compound	symmetry	case	measured	functional	remark	result
As4 Os1 Ru1	#10	[001] axis strained by +1.5%, remaining dimensions unchanged	-	GLLB-SC	-	calculated band gap 0.7 eV
Ge1 S1 Sn1 Te1	#160	applied [1-100]–[0001] shear of +2.25%	-	rev-vdW-DF2	doubtful: the gap is so narrow that the bands may be inverted	average electron effective mass 0.18 m0
zinc-blende SiGe	#216	-	-	optB88-vdW	-	modulus of rigidity (Hill average) 55.92 GPa; polycrystalline Young's modulus (Hill) 132.9 GPa
Br4 P4 V5	#8	+2% (001) biaxial strain, out-of-plane dimension fixed	-	MACE-MPA-0 (machine-learned potential)	-	E(ε) − E(0) 3.079 meV per atom; average in-plane stress (σ_xx + σ_yy)/2 (tensile > 0) 1.183 GPa
Ir1 Ni1 O6 Sr2	#87	16 GPa	-	MACE-MPA-0 (machine-learned potential)	-	volume per atom 12 Å^3/atom
Bi1 I4 Tl1	#65	-	-	GGA-PBEsol	-	average electron effective mass 0.29 m0
Ge1 Hf2 Si1	#47	-	-	GGA-PBE	-	crystal density 10.36 g cm⁻³; mean nearest-neighbour (NN) spacing 2.729 angstrom; length of lattice vector a 3.794 angstrom; b-axis lattice constant 3.925 angstrom; cell length c 4.929 angstrom; mean distance between the hafnium site and the 12 closest atoms 2.996 angstrom
Cd1 O2 Sn1	#99	-	-	PBE+D3(BJ)	-	E_form -1.0 eV/atom
Cl1 N1 Sr2	#166	(0001) plane strained biaxially by -1%	-	GGA-PBEsol	-	E(ε) − E(0) 1.730 meV per atom; average in-plane stress (σ_xx + σ_yy)/2 (tensile > 0) -1.182 GPa
Ga1 N3 Sb2	#8	-	-	GGA-PBEsol	-	volume per atom 16 Å^3/atom
SnGe2Si3N8	C2/m	-	-	GLLB-SC	-	hole effective mass (harmonic mean over directions) 0.759 m0
Al1 Cu1 Ru1	#74	-	-	PET-OMat-S (machine-learned potential)	-	volume per atom 14 Å^3/atom
Ge1 O3 Sn1	#12	+1.5% (001) biaxial strain, out-of-plane dimension fixed	-	r2SCAN+rVV10	-	hole effective mass (harmonic mean over directions) 0.439 m0; E(ε) − E(0) 3.830 meV per atom; average in-plane stress (σ_xx + σ_yy)/2 (tensile > 0) 3.343 GPa
Co	Fm-3m	-	volume = 11.17 Å³/atom (diffraction)	r²SCAN	-	volume per atom 11 Å^3/atom
Ge1 Hf1 O8 Si2	#160	-	-	MACE-MPA-0 (machine-learned potential)	-	lowest ω_opt(Γ) (< 0 if imaginary) -146.3 cm⁻¹
B20 MnSi	-	-	formation enthalpy = -60.2 kJ/mol	SCAN	doubtful: it includes the strain energy of another functional's geometry	E_form -0.4 eV/atom
Al2 In1 N4 Sb1	#6	-	-	PET-MAD-S 1.6 (machine-learned potential)	without LO-TO splitting	maximum zone-center phonon frequency (no LO-TO splitting) 751 cm⁻¹
InGa2AlAs4	R3m	-	-	MACE-MPA-0 (machine-learned potential)	-	volume per atom 25 Å^3/atom
Cs2 I6 In1 K1	#225	(001) plane strained biaxially by +2.4%	-	GGA-PBE	-	volume per atom 50 Å^3/atom
monoclinic HfO2	P21/c	-	band gap = 5.8 eV (monoclinic)	GGA-PBE	-	calculated band gap 4.0 eV
Mg2 O6 Si1 Sn1	#146	+1.5% uniaxial deformation along [0001]	-	LDA	-	average electron effective mass 0.37 m0
S3 Se1 W2	#156	[11-20] axis strained by +3%, remaining dimensions unchanged	-	LDA	-	calculated band gap 0.7 eV
InGaAs2	P3m1	-	-	GGA-PBE	-	lowest ω_opt(Γ) (< 0 if imaginary) 45.06 cm⁻¹
Co1 Mo1 O6 Sc2	#12	-	-	SevenNet-l3i5 (machine-learned potential)	-	modulus of rigidity (Hill average) 35.99 GPa; polycrystalline Young's modulus (Hill) 93.32 GPa; ν_VRH 0.296; speed of sound (longitudinal, polycrystalline) 5.213 km/s; transverse wave speed c_T in a polycrystalline solid 2.804 km/s; Debye characteristic temperature from elastic data 403.1 K